BaCoNiP2, (100)-oriented slab, approx. thickness 8 Å, Eu instead of the outermost Ba
functional: r²SCAN
electron work function: 4.15 eV

Ru6Ta5MoNi4 (space group Fmm2, #42)
functional: MACE-MPA-0 (machine-learned potential)
ΔEf: -0.07 eV per atom

Ge2Sb4S3Te5 (space group Cm, #8), neutral Va_Te center (site 4 of 5), supercell size: 42 atoms, reference: pure elements
functional: rev-vdW-DF2
remark: doubtful: it includes the strain energy of another functional's geometry
defect formation enthalpy ΔHf: 1.37 eV

SrNi2Sb2 (space group P4/nmm, #129)
functional: HSE06
calculated energy gap: 0.00 eV

Ta2Ti3C5 (001) surface (space group Immm, #71), 7.7-Å-thick slab
functional: MS0
electron work function: 3.63 eV

GeS (space group P3m1, #156), ultrathin sheet, 2L
functional: HSEsol
calculated smallest direct gap: 2.496 eV
measured: bulk GeS (Pnma): smallest direct gap 1.6 eV (single crystal, room-temperature absorption)

Sc2Sb, (101)-oriented slab, approx. thickness 7 Å, Cu instead of the outermost Sc
functional: PBEsol
density of states within about 0.2 eV of the Fermi energy: 0.384 states/eV per atom

Cd4ZnS4Te (space group I-4m2)
functional: BEEF-vdW
remark: doubtful: it includes the strain energy of another functional's geometry
ΔEf: -0.63 eV per atom

Sc2InS, (11-20)-oriented slab, thickness t ≈ 9 Å (ordered-cell indices), O substitution at the outermost S sites
functional: PBEsol
density of states within about 0.2 eV of the Fermi energy: 0.706 states/eV per atom

MoVS3Se (space group Pmm2, #25), neutral Va_V center (next to 2 S and 4 Se), 24-site supercell
functional: LDA
density of states within about 0.4 eV of the Fermi energy: 0.561 states/eV per atom

Zn3In2Se6 (space group R3, #146), Hg_In center (site 2 of 2), substitution level 1/6
functional: HSE06
calculated largest Eg near the Fermi energy: 1.708 eV
calculated energy of the lowest unoccupied state relative to the highest occupied state: 0.000 eV

NbW5Mo2 (space group C2/m, #12), neutral Va_Mo center, supercell size: 24 atoms, reference: pure elements
functional: PBEsol
defect formation enthalpy ΔHf: 3.75 eV

Cd2SnBr6 (space group C2/m, #12)
functional: rVV10
calculated largest Eg near the Fermi energy: 1.831 eV
calculated energy of the lowest unoccupied state relative to the highest occupied state: 1.831 eV

SrMn2C2 (space group I4/mmm)
functional: SevenNet-l3i5 (machine-learned potential)
bulk elastic modulus: 107 GPa

InAl3As3Sb (space group P1)
functional: HSE06
calculated largest Eg near the Fermi energy: 1.500 eV
calculated energy of the lowest unoccupied state relative to the highest occupied state: 1.500 eV

Si5C3 (space group P3m1, #156), neutral C_i center, 32-site supercell
functional: SCAN
density of states within about 0.4 eV of the Fermi energy: 0.130 states/eV per atom